Computed values

[HSE06] cubic lead tin oxide (PbSnO₃) (Fd-3m), at 6 GPa: atomic volume = 14.3 Å^3/atom; vs measured: PbSnO3 (Fd-3m) at ambient pressure: volume 15.39 Å³/atom (diffraction)